compound; symmetry; case; theory; result; measured
rock-salt lithium fluoride; -; 4.5 GPa; PET-MAD-S 1.6 (machine-learned potential); "average lattice thermal conductivity at 300 K 23.29 W m⁻¹ K⁻¹; orientation-averaged phonon thermal conductivity at 300 K for isotopically pure material 23.53 W m⁻¹ K⁻¹"; LiF (Fm-3m) at ambient pressure: thermal conductivity 17.6 W/(m K) (300 K)
rubidium yttrium sulfide (RbYS2); #166; -; PET-OMAD-S (machine-learned potential); "average lattice thermal conductivity at 300 K 4.115 W m⁻¹ K⁻¹; in-plane (⊥ c) lattice thermal conductivity at 300 K 4.672 W m⁻¹ K⁻¹; c-axis lattice thermal conductivity at 300 K 3.002 W m⁻¹ K⁻¹; orientation-averaged phonon thermal conductivity at 300 K for isotopically pure material 4.151 W m⁻¹ K⁻¹"; -
CaCd2P2; P-3m1; -; PET-OMAD-S (machine-learned potential); "average lattice thermal conductivity at 300 K 3.132 W m⁻¹ K⁻¹; in-plane (⊥ c) lattice thermal conductivity at 300 K 3.332 W m⁻¹ K⁻¹; c-axis lattice thermal conductivity at 300 K 2.733 W m⁻¹ K⁻¹; orientation-averaged phonon thermal conductivity at 300 K for isotopically pure material 3.174 W m⁻¹ K⁻¹"; -
beta-cristobalite-type germanium(IV) oxide; #122; -; PET-MAD-S 1.6 (machine-learned potential); "average lattice thermal conductivity at 300 K 14.65 W m⁻¹ K⁻¹; in-plane (⊥ c) lattice thermal conductivity at 300 K 16.34 W m⁻¹ K⁻¹; c-axis lattice thermal conductivity at 300 K 11.28 W m⁻¹ K⁻¹; orientation-averaged phonon thermal conductivity at 300 K for isotopically pure material 14.92 W m⁻¹ K⁻¹"; GeO2 (P42/mnm): thermal conductivity 52.9 W/(m K) (film, 1100 nm, along c, 300 K, time-domain thermoreflectance)
zinc-blende aluminum monophosphide; #216; -; DFT-PBEsol; "average lattice thermal conductivity at 300 K 87.37 W m⁻¹ K⁻¹; orientation-averaged phonon thermal conductivity at 300 K for isotopically pure material 87.37 W m⁻¹ K⁻¹"; thermal conductivity 0.9 W/(cm K) (zincblende)
otavite (cadmium(II) carbonate); -; under uniaxial strain of +0.75% in the [0001] direction; PET-OMAD-S (machine-learned potential); "average lattice thermal conductivity at 300 K 3.714 W m⁻¹ K⁻¹; in-plane (⊥ c) lattice thermal conductivity at 300 K 3.775 W m⁻¹ K⁻¹; c-axis lattice thermal conductivity at 300 K 3.590 W m⁻¹ K⁻¹; orientation-averaged phonon thermal conductivity at 300 K for isotopically pure material 3.751 W m⁻¹ K⁻¹"; -
AlBN2; #160; under uniaxial strain of +1% in the [0001] direction; PET-OMAD-S (machine-learned potential); "average lattice thermal conductivity at 300 K 36.97 W m⁻¹ K⁻¹; in-plane (⊥ c) lattice thermal conductivity at 300 K 34.66 W m⁻¹ K⁻¹; c-axis lattice thermal conductivity at 300 K 41.59 W m⁻¹ K⁻¹; orientation-averaged phonon thermal conductivity at 300 K for isotopically pure material 37.44 W m⁻¹ K⁻¹"; -
low quartz (silicon(IV) oxide); -; under uniaxial strain of +2.4% in the [0001] direction; PET-MAD-S 1.6 (machine-learned potential); "average lattice thermal conductivity at 300 K 5.908 W m⁻¹ K⁻¹; in-plane (⊥ c) lattice thermal conductivity at 300 K 4.547 W m⁻¹ K⁻¹; c-axis lattice thermal conductivity at 300 K 8.631 W m⁻¹ K⁻¹; orientation-averaged phonon thermal conductivity at 300 K for isotopically pure material 5.922 W m⁻¹ K⁻¹"; unstrained SiO2 (quartz, P3121): thermal conductivity 7.6 W/(m K) (293 K), thermal conductivity 0.0621 W/(cm K) (single crystal, in the basal plane, 300 K, recommended values, high purity), thermal conductivity 12 W/(m K) (along c, normal conditions)
Al3PAs2; #156; (10-10) plane strained biaxially by +1%; PET-OMat-S+D3(BJ) (machine-learned potential); "average lattice thermal conductivity at 300 K 48.88 W m⁻¹ K⁻¹; in-plane (⊥ c) lattice thermal conductivity at 300 K 54.08 W m⁻¹ K⁻¹; c-axis lattice thermal conductivity at 300 K 38.48 W m⁻¹ K⁻¹; orientation-averaged phonon thermal conductivity at 300 K for isotopically pure material 48.88 W m⁻¹ K⁻¹"; -
zinc-blende cadmium monosulfide; -; -; PET-OMat-S+D3(BJ) (machine-learned potential); "average lattice thermal conductivity at 300 K 15.55 W m⁻¹ K⁻¹; orientation-averaged phonon thermal conductivity at 300 K for isotopically pure material 16.49 W m⁻¹ K⁻¹"; CdS (P63mc): thermal conductivity 20 W/(m K) (300 K, approximate)
LiBGeO4; I-4; at 3 GPa; PET-OMAD-S (machine-learned potential); "average lattice thermal conductivity at 300 K 19.54 W m⁻¹ K⁻¹; in-plane (⊥ c) lattice thermal conductivity at 300 K 19.53 W m⁻¹ K⁻¹; c-axis lattice thermal conductivity at 300 K 19.57 W m⁻¹ K⁻¹; orientation-averaged phonon thermal conductivity at 300 K for isotopically pure material 20.31 W m⁻¹ K⁻¹"; -
rock-salt BaSe; Fm-3m; -; DFT-PBEsol; "average lattice thermal conductivity at 300 K 8.212 W m⁻¹ K⁻¹; orientation-averaged phonon thermal conductivity at 300 K for isotopically pure material 8.432 W m⁻¹ K⁻¹"; -
Pb2MgSe2Te; #139; -; DFT-PBEsol; "average lattice thermal conductivity at 300 K 1.736 W m⁻¹ K⁻¹; in-plane (⊥ c) lattice thermal conductivity at 300 K 2.039 W m⁻¹ K⁻¹; c-axis lattice thermal conductivity at 300 K 1.130 W m⁻¹ K⁻¹; orientation-averaged phonon thermal conductivity at 300 K for isotopically pure material 1.742 W m⁻¹ K⁻¹"; -
indium aluminum nitride (In3AlN4); #156; -; PET-MAD-S 1.6 (machine-learned potential); "average lattice thermal conductivity at 300 K 54.89 W m⁻¹ K⁻¹; in-plane (⊥ c) lattice thermal conductivity at 300 K 61.58 W m⁻¹ K⁻¹; c-axis lattice thermal conductivity at 300 K 41.50 W m⁻¹ K⁻¹; orientation-averaged phonon thermal conductivity at 300 K for isotopically pure material 55.25 W m⁻¹ K⁻¹"; -
half-Heusler ScNiSb; F-43m; -; PET-OMat-S+D3(BJ) (machine-learned potential); "average lattice thermal conductivity at 300 K 15.80 W m⁻¹ K⁻¹; orientation-averaged phonon thermal conductivity at 300 K for isotopically pure material 16.35 W m⁻¹ K⁻¹"; thermal conductivity 8.1 W/(m K) (295 K, measured total)
antifluorite disodium selenide; -; -; PET-OMAD-S (machine-learned potential); "average lattice thermal conductivity at 300 K 3.467 W m⁻¹ K⁻¹; orientation-averaged phonon thermal conductivity at 300 K for isotopically pure material 3.497 W m⁻¹ K⁻¹"; -